Computed values

Compound & Space group & Case & Method & Result & experiment \\
\hline
SnGe3 & R3m & - & PBE & a 4.241 angstrom; cell length c 20.81 angstrom & - \\
NbWSe2Te2 & P-6m2, No. 187 & Sb replacing Te, 25% Sb doping & r2SCAN+D3(BJ) & a 3.382 angstrom; cell length c 14.10 angstrom; average distance from the dopant site to its 3 nearest neighbors 2.962 angstrom; relative variation of the volume per atom -1.439 % & - \\
ZrTiSeTe3 & Pm, No. 6 & - & PBE+D3(BJ) & a 6.508 angstrom; b-axis lattice constant 3.734 angstrom; cell length c 12.75 angstrom; conventional-cell β 90.31 ° & - \\
GeSi7 & R3m, No. 160 & - & PBEsol & a 3.862 angstrom; cell length c 37.76 angstrom & - \\
In2AlN2P & Cm, No. 8 & - & r2SCAN & a 13.16 angstrom; b-axis lattice constant 3.671 angstrom; cell length c 8.699 angstrom; calculated density 5.178 g/cm^3; nearest-neighbor distance averaged over all atoms 2.080 angstrom; conventional-cell β 105.5 ° & - \\
Pt2GeSi & Pmc21 & - & LDA & a 3.638 angstrom; b-axis lattice constant 5.969 angstrom; cell length c 5.626 angstrom; calculated density 13.34 g/cm^3; nearest-neighbor distance averaged over all atoms 2.420 angstrom; shortest nearest-neighbor distance 2.380 angstrom & - \\
In2GaAlO6 (indium gallium aluminum oxide) & P-6m2, No. 187 & - & PBEsol & a 3.290 angstrom; cell length c 11.96 angstrom & - \\
Ga2AlN3 (gallium aluminum nitride) & P6_3mc, No. 186 & Hg replacing Ga (site 1 of 2), substitution level 1/12 & PBE & a 3.205 angstrom; cell length c 15.72 angstrom; average distance from the dopant site to its 4 nearest neighbors 2.233 angstrom; relative variation of the volume per atom 2.297 % & - \\
full-Heusler MnCo2Ge & - & - & PBEsol & a 5.653 angstrom; calculated density 9.025 g/cm^3; nearest-neighbor distance averaged over all atoms 2.448 angstrom; shortest nearest-neighbor distance 2.448 angstrom & a = 5.749 Å \\
cubic Y2O3 & Ia-3 & - & PBE & a 10.66 angstrom & a = 10.604 Å (295 K, diffraction) \\
Cu3AsS4 & Pmn2_1, No. 31 & Si replacing As, substitution level 1/4 & PBE & a 7.432 angstrom; b-axis lattice constant 6.470 angstrom; cell length c 6.192 angstrom; average distance from the dopant site to its 4 nearest neighbors 2.174 angstrom; relative variation of the volume per atom -1.265 % & - \\
Mg6S2Se3Te & P3m1, No. 156 & P replacing S (site 1 of 2), substitution level 1/6 & PBEsol & a 4.192 angstrom; cell length c 20.50 angstrom; average distance from the dopant site to its 4 nearest neighbors 2.509 angstrom; relative variation of the volume per atom 0.164 % & - \\
PbSnS2 (lead tin sulfide) & R-3m, No. 166 & - & PBEsol & a 4.103 angstrom; cell length c 20.20 angstrom & - \\
NbMoTe4 (niobium molybdenum telluride) & P-6m2, No. 187 & +2.4% biaxial strain in the (0001) plane & rev-vdW-DF2 & a 3.690 angstrom; cell length c 13.69 angstrom & - \\
Cd2HgS3 (cadmium mercury sulfide) & I-4m2, No. 119 & P replacing S (next to 4 Cd), substitution level 1/15 & r2SCAN & a 4.193 angstrom; cell length c 17.52 angstrom; average distance from the dopant site to its 4 nearest neighbors 2.501 angstrom; relative variation of the volume per atom -0.039 % & - \\
Ge2Sb4Se3Te5 & Cm & - & r2SCAN+rVV10 & a 27.42 angstrom; b-axis lattice constant 4.154 angstrom; cell length c 7.185 angstrom; calculated density 6.139 g/cm^3; nearest-neighbor distance averaged over all atoms 2.896 angstrom; conventional-cell β 94.95 ° & - \\
Zn6S5Se & Cm & - & PBE & a 20.18 angstrom; b-axis lattice constant 3.885 angstrom; cell length c 6.722 angstrom & - \\
Ta3Mo3Al2C4 & P3m1 & Si substituting for Al (site 1 of 2), 16.7% Si & PBEsol & a 3.063 angstrom; cell length c 18.59 angstrom; average distance from the dopant site to its 12 nearest neighbors 2.890 angstrom; relative variation of the volume per atom -0.451 % & - \\
B2NAs & P-4m2 & S substituting for As, 25% S & PBE & a 2.976 angstrom; cell length c 4.266 angstrom; average distance from the dopant site to its 4 nearest neighbors 1.974 angstrom; relative variation of the volume per atom -2.349 % & - \\
cobalt aluminide & R-3m, No. 166 & - & PBEsol & a 2.681 angstrom; cell length c 11.51 angstrom & - \\
rocksalt tin antimonide & Fm-3m, No. 225 & - & r2SCAN & a 6.138 angstrom & a = 6.13 Å (NaCl type) \\
MgSnO2 (magnesium tin oxide) & Pm, No. 6 & Ga replacing Mg (site 2 of 3), substitution level 1/6 & r2SCAN+D3(BJ) & a 6.150 angstrom; b-axis lattice constant 3.985 angstrom; cell length c 8.111 angstrom; average distance from the dopant site to its 4 nearest neighbors 1.928 angstrom; relative variation of the volume per atom -2.739 % & - \\
trigonal LN & - & - & LDA & a 5.070 angstrom; cell length c 13.69 angstrom; calculated density 4.832 g/cm^3; nearest-neighbor distance averaged over all atoms 1.907 angstrom; shortest nearest-neighbor distance 1.883 angstrom & a = 5.148, c = 13.867 Å (stoichiometric composition), density = 4.64 g/cm³ (trigonal, X-ray density) \\
intermetallic ThFe2 & Fd-3m, No. 227 & Hf replacing Th, 12.5% Hf doping & r2SCAN & a 7.425 angstrom; average distance from the dopant site to its 16 nearest neighbors 3.065 angstrom; relative variation of the volume per atom -2.147 % & - \\
bismuth tribromide & C2/m, No. 12 & - & PBE+D3(BJ) & a 7.141 angstrom; b-axis lattice constant 12.37 angstrom; cell length c 6.832 angstrom; calculated density 5.259 g/cm^3; nearest-neighbor distance averaged over all atoms 2.884 angstrom; conventional-cell β 110.1 ° & BiBr3 (P21/c): density = 5.7 g/cm³ (298 K) \\
W2STe3 & P3m1, No. 156 & Cl replacing S, substitution level 1/4 & rev-vdW-DF2 & a 3.444 angstrom; cell length c 13.68 angstrom; average distance from the dopant site to its 3 nearest neighbors 2.560 angstrom; relative variation of the volume per atom 0.369 % & - \\
tungsten telluride & - & P replacing Te in a sheet, substitution level 1/24 & PBEsol & a 3.473 angstrom; vertical distance between the top and bottom atoms 3.812 angstrom; average distance from the dopant site to its 3 nearest neighbors 2.437 angstrom; areal strain based on area per atom -0.866 % & - \\
TiSeS & P-3m1, No. 164 & Bi replacing Se, 12.5% Bi doping & PBE+D3(BJ) & a 3.399 angstrom; cell length c 11.63 angstrom; average distance from the dopant site to its 3 nearest neighbors 2.943 angstrom; relative variation of the volume per atom 1.327 % & - \\
2H-silicon carbide & - & P replacing Si, 6.25% P doping & PBE & a 3.088 angstrom; cell length c 5.064 angstrom; average distance from the dopant site to its 4 nearest neighbors 1.836 angstrom; relative variation of the volume per atom -0.473 % & - \\
Ga2SbAs & Pmm2, No. 25 & Ge replacing Sb, -0.8% biaxial strain in the (100) plane (cubic {110}), 12.5% Ge substitution & PBEsol & a 4.144 angstrom; b-axis lattice constant 4.162 angstrom; cell length c 5.854 angstrom; average distance from the dopant site to its 4 nearest neighbors 2.431 angstrom; relative variation of the volume per atom -0.897 % & - \\
Mo2SSe3 & P-3m1 & - & r2SCAN+D3(BJ) & a 3.268 angstrom; cell length c 25.68 angstrom & - \\
cubic Laves phase ZrMo2 & - & - & PBEsol & a 7.533 angstrom & a = 7.591 Å (Laves) \\